Calculated properties

compound  symmetry  system  method  remark  result  observed
CaCu4P2  R-3m, rhombohedral  -  r2SCAN+D3(BJ)-ATM  -  D(E) averaged from about 0.2 eV below to about 0.2 eV above E_F 0.186 states/eV per atom  -
Lu3ScSe3O4  Amm2, orthorhombic  -  DFT-PBEsol  without LO-TO splitting  highest-frequency Γ mode without LO–TO splitting 537 cm^-1  -
Zr4RuRh  P4/mmm  -  SevenNet-0 (machine-learned potential)  -  G_VRH 12.25 GPa; E_VRH 35.52 GPa; elastic modulus C11 150.3 GPa; elastic modulus C12 125.9 GPa; elastic modulus C13 99.42 GPa; elastic modulus C33 126.5 GPa  -
BaZn2Sb  P4mm, tetragonal  -  hybrid DFT (HSE06)  -  E_f -0.3 eV/atom  -
N  P63/mmc, hexagonal  uniaxial strain ε = +4.5% along [11-20]  rev-vdW-DF2  without LO-TO splitting  highest-frequency Γ mode without LO–TO splitting 2366 cm^-1  unstrained N2 (Pa-3): highest zone-centre phonon 2328 cm⁻¹ (Raman)
monoclinic SiAs  C2/m  at 6 GPa  r2SCAN+D3(BJ)+SOC  -  mean atomic volume 20 Å³ per atom  -
2H-WTe2  P63/mmc, hexagonal  -  r2SCAN+rVV10  -  mean atomic volume 26 Å³ per atom  -
Ti3Ta2NbV3Ru3  Cmm2, orthorhombic  -  PET-OMat-S (machine-learned potential)  -  E_f -0.3 eV/atom  -
Mg3Y3RhSi2  P-62m, hexagonal  -  DFT-PBEsol  -  wavenumber of the lowest-lying optical phonon at the Brillouin zone centre (negative if imaginary) 106.5 cm^-1; e-ph resistivity at 300 K (I ∥ ab) 34.62 μΩ·cm; phonon-limited electrical resistivity ρ_c at 300 K 44.85 μΩ·cm; electron-phonon mass enhancement parameter λ 0.262; electron mean free path (EMFP) at 300 K 6.912 nm  -
Ti4GaO2S  P-6m2, hexagonal  -  r2SCAN+rVV10  -  computed bandgap energy 0.0 eV  -
K2NiF4-type Ca2SiO4  I4/mmm  -  hybrid DFT (HSE06)  without LO-TO splitting  highest-frequency Γ mode without LO–TO splitting 741 cm^-1  -
LaBrI2  Cmcm  +1.5% biaxial strain in the (010) plane  B3PW91  -  computed bandgap energy 3.8 eV  -
Hg6ZnS2Se5  R3m, rhombohedral  under +1.12% shear between [0001] and [1-100]  DFT (r2SCAN)  -  wavenumber of the lowest-lying optical phonon at the Brillouin zone centre (negative if imaginary) 13.28 cm^-1  -
LiVPd2  P4/mmm  -  DFT (r2SCAN)  -  computed bandgap energy 0.0 eV  -
Heusler HfPd2Sn  -  (001)-plane biaxial strain: +1.6%, cell clamped out of plane  DFT (r2SCAN)  -  computed bandgap energy 0.0 eV  -
Zr4Fe2Pd2Bi3Sb  C2, monoclinic  -  r2SCAN+rVV10  -  E_f -0.5 eV/atom  -
ZrGe  P63/mmc  -  RPA@r2SCAN  -  total-energy difference E − E_Fm-3m 154.2 meV/atom  -
GeB2ZrS3O3  P1, triclinic  -  MACE-MPA-0 (machine-learned potential)  without LO-TO splitting  highest-frequency Γ mode without LO–TO splitting 1227 cm^-1  -
Pb2Mg2S3Se  R-3m, rhombohedral  -  DFT (r2SCAN)  -  computed bandgap energy 0.6 eV  -
RbCaAuS2  Cmme  -  hybrid DFT (HSE06)  -  computed bandgap energy 3.3 eV  -
FeAl  Imma, orthorhombic  at 6 GPa  DFT-PBEsol  doubtful: the cells may differ in a second way, such as a distortion that only some of them made, so their differences needn't come from the stated change  near-E_F spin polarization -9.06 %  -
Sc2SnSeS3  Cm  -  DFT-PBEsol  -  polycrystalline shear wave velocity 2.599 km/s; elastic-constant Debye temperature T_D 300.5 K  -
LaPtGe2Sn  I4mm  -  DFT (LDA)  -  D(E) averaged from about 0.2 eV below to about 0.2 eV above E_F 0.281 states/eV per atom  -
WAlO4  Cmmm, orthorhombic  uniaxial strain ε = -1.5% along [001]  DFT (r2SCAN)  -  wavenumber of the lowest-lying optical phonon at the Brillouin zone centre (negative if imaginary) 156.6 cm^-1  -